{"formula": "Cd2 Cs1 K1 Sb2", "sg": "No. 164", "xc": "r2SCAN + SOC", "valence spin splitting [meV]": 0.00, "valence spin splitting coefficient α [eV Å]": 0.00, "conduction spin splitting [meV]": 0.00, "conduction spin splitting coefficient α [eV Å]": 0.00}
{"formula": "Co3 Sc4 Zn1", "sg": "No. 123", "xc": "r2SCAN", "remark": "metallic, and in good metals electrons carry most of the heat", "bulk over shear modulus": 1.52, "longitudinal sound speed [km/s]": 5.52, "transverse sound speed [km/s]": 3.27, "mean sound speed [km/s]": 3.62, "Debye temperature [K]": 424, "minimum lattice thermal conductivity [W/(m K)]": 1.0}
{"formula": "double perovskite Sr2InTaO6", "xc": "r2SCAN", "bulk modulus [GPa]": 161}
{"formula": "Ge4 Mg1 O12 V2", "sg": "No. 1", "xc": "r2SCAN+U", "electron mass (at 18° from [11−1]) [m_e]": 6.4, "electron mass (at 12° from [1−1−1]) [m_e]": 20}
{"formula": "Cs1 Cu1 O1", "sg": "No. 63", "xc": "r2SCAN+rVV10", "mean electron effective mass [electron masses]": 0.63}
{"formula": "Bi1 Te3 Y1", "sg": "No. 11", "xc": "r2SCAN shifted to the HSE06 gap + SOC", "refractive index at long wavelengths": 3.73, "electronic permittivity": 13.9, "refractive index at 589 nm": 4.20, "birefringence at long wavelengths": 0.400, "birefringence at 589 nm": 0.169, "onset of direct absorption at 1 per μm [eV]": 0.93}
{"formula": "CaCuO2", "sg": "P4/mmm", "experiment": "bulk modulus 96 GPa", "xc": "r2SCAN", "shear modulus [GPa]": 74.8, "Young's modulus [GPa]": 190, "Poisson ratio": 0.27, "density [g/cm³]": 4.84, "hydrostatic bulk modulus [GPa]": 127, "universal anisotropy index": 1.9}
{"formula": "Ag8 Mg1 Sn2", "sg": "No. 71", "xc": "r2SCAN", "plasma frequency [eV]": 6.35, "rms Fermi velocity [×10⁵ m/s]": 10.1, "resistivity times mean free path [×10⁻¹⁶ Ω m²]": 12.8, "lowest plasma frequency [eV]": 5.88, "highest plasma frequency [eV]": 6.70, "resistivity times mean free path along best axis [×10⁻¹⁶ Ω m²]": 11.9}
{"formula": "C16H12N4O22Rb2U", "sg": "No. 2", "xc": "r2SCAN+U", "electrons per atom (filled shells, Rb 4p)": 6.0, "band centre from the valence band top (filled shells, Rb 4p) [eV]": -8.15, "electrons per atom (filled shells, U 6d)": 1.7, "band centre from the valence band top (filled shells, U 6d) [eV]": -3.39, "electrons per atom (filled shells, U 5f)": 2.6, "band centre from the valence band top (filled shells, U 5f) [eV]": -1.77}
{"formula": "Na1 O14 P4 Ti2", "sg": "No. 1", "xc": "r2SCAN+U", "mean electron effective mass [electron masses]": 7.40}
{"formula": "Al2 Au1 Fe1", "sg": "No. 123", "xc": "r2SCAN", "reflectance (450 nm) [%]": 51, "reflectance (550 nm) [%]": 53, "reflectance (633 nm) [%]": 58, "reflectance (650 nm) [%]": 60}
{"formula": "Hf3CoAl3Si2", "sg": "P-62m", "xc": "r2SCAN", "site moments (Hf) [μB]": 0.06, "site moments (Co) [μB]": 0.86}
{"formula": "Cr1 Ir1", "sg": "No. 65", "xc": "r2SCAN", "states at the Fermi level [per eV per atom]": 0.57}
{"formula": "Al1 O4 Ta1", "sg": "No. 30", "xc": "r2SCAN", "bulk over shear modulus": 2.24, "longitudinal sound speed [km/s]": 6.92, "transverse sound speed [km/s]": 3.66, "mean sound speed [km/s]": 4.09, "Debye temperature [K]": 564, "minimum lattice thermal conductivity [W/(m K)]": 1.7}
{"formula": "YPt3Ga4", "sg": "P4/mmm", "xc": "r2SCAN", "resistivity times mean free path along worst axis [×10⁻¹⁶ Ω m²]": 15.2}
{"formula": "Cl6 Np1 Sn1", "sg": "No. 148", "xc": "r2SCAN+U", "volume [Å³ per atom]": 30.3}